First-principles data

| crystal | symmetry | system | theory | remark | result | expt. |
|---|---|---|---|---|---|---|
| CsCaI3 | R-3c | neutral interstitial iodine (I_i), supercell of 30 atoms | HSE06 hybrid DFT | doubtful: the cell, or its vacuum, may be too small for this result | computed widest gap near the Fermi level 2.992 eV; computed gap between filled and empty levels 1.126 eV; largest spin moment on one atom 0.426 μB | - |
| AlNbO4 | P21212 | neutral O vacancy (next to 1 Al and 2 Nb), 24-atom cell | HLE17 | - | computed widest gap near the Fermi level 2.032 eV; computed gap between filled and empty levels 0.312 eV | - |
| m-LaNbO4 | - | iridium on the niobium site (Ir_Nb), 1 out of 4 | DD-RSH-CAM | - | computed widest gap near the Fermi level 2.960 eV; computed gap between filled and empty levels 2.960 eV; net spin moment of the cell 2 μB; largest spin moment on one atom 1.249 μB | undoped LaNbO4 (monoclinic fergusonite, C2/c): band gap = 4.35 eV (powder, UV-vis diffuse reflectance) |
| ordered InP0.75As0.25 | Pm | silicon on the indium site (Si_In) (site 1 of 8), 1 out of 16 | MVS | doubtful | computed widest gap near the Fermi level 1.257 eV | - |
| UO2F2 | - | nanosheet | HSE06 hybrid DFT | - | computed widest gap near the Fermi level 5.032 eV; computed gap between filled and empty levels 5.032 eV | - |
| VOF2 | P21/c | N substituting for O, 1 in 8 | r²SCAN0 | doubtful | computed widest gap near the Fermi level 4.466 eV | - |
| Ga2Al2P3Sb | P3m1 | - | HSE06 hybrid DFT | - | computed widest gap near the Fermi level 0.639 eV; computed gap between filled and empty levels 0.639 eV | - |
| Ti5Pt5Ge3Si2 | R3m | - | BLYP | - | computed widest gap near the Fermi level 0.890 eV; computed gap between filled and empty levels 0.890 eV | - |
| CsNbCl6 | R-3m | tungsten on the niobium site (W_Nb), 1 out of 4 | r²SCAN0 | doubtful | computed widest gap near the Fermi level 2.511 eV; computed gap between filled and empty levels 2.511 eV | - |
| chalcopyrite AgInS2 | I-42d | As substituting for Ag, 1 in 8 | HSE06 hybrid DFT | - | computed widest gap near the Fermi level 0.726 eV; computed gap between filled and empty levels 0.607 eV | undoped AgInS2 (chalcopyrite, I-42d): band gap = 1.87 eV (300 K) |
| Na2LaBiTe4 | P2/m | neutral interstitial bismuth (Bi_i), supercell of 32 atoms | DFT (PBEsol) | doubtful: the moment doesn't fit the electron count, so bands are partly filled on this k-mesh | computed widest gap near the Fermi level 0.302 eV; computed gap between filled and empty levels 0.000 eV | - |
| AgHg2TlS4 | I-42m | aluminum on the mercury site (Al_Hg), 1 out of 8 | HSE06 hybrid DFT | - | computed widest gap near the Fermi level 0.487 eV; computed gap between filled and empty levels 0.000 eV | - |
| RbKPtTe2 | Imm2 | - | HISS | - | computed widest gap near the Fermi level 1.971 eV; computed gap between filled and empty levels 1.971 eV | - |
| Hf4ZrSSe9 | P3m1 | neutral interstitial hydrogen atom (H_i), supercell of 45 atoms | r²SCANh | doubtful: the moment doesn't fit the electron count, so bands are partly filled on this k-mesh | computed widest gap near the Fermi level 0.737 eV; computed gap between filled and empty levels 0.000 eV; net spin moment of the cell 0.500 μB; largest spin moment on one atom 0.139 μB | - |
| Na2MnSiSe4 | P-4 | neutral silicon antisite on the manganese site (Si_Mn) (site 2 of 2), supercell of 32 atoms | HSE06 hybrid DFT | - | computed widest gap near the Fermi level 1.785 eV; computed gap between filled and empty levels 1.785 eV; net spin moment of the cell 5 μB; largest spin moment on one atom 4.466 μB | - |
| In3AlAs2Sb2 | P1 | neutral antimony vacancy defect (Vac_Sb) (next to 1 Al and 3 In), supercell of 32 atoms | r²SCAN0 | doubtful | computed widest gap near the Fermi level 1.233 eV; computed gap between filled and empty levels 1.233 eV | - |